Calculated properties

Zr2N (space group R-3m) / PBEsol (remark: without LO-TO splitting) / maximum zone-center phonon frequency (no LO-TO splitting): 543 cm-1
CO (carbon monoxide) (space group P2₁3) / rev-vdW-DF2 (remark: without LO-TO splitting) / maximum zone-center phonon frequency (no LO-TO splitting): 2123 cm-1; vs measured: highest zone-centre phonon 2139 cm⁻¹ (Raman scattering)
CsRbLi₄Br₆ (space group C2/m) / r2SCAN (remark: without LO-TO splitting) / maximum zone-center phonon frequency (no LO-TO splitting): 332 cm-1
BiTeF (space group P3m1), +1.6% uniaxial strain parallel to [11-20] / rVV10 (remark: without LO-TO splitting) / maximum zone-center phonon frequency (no LO-TO splitting): 165 cm-1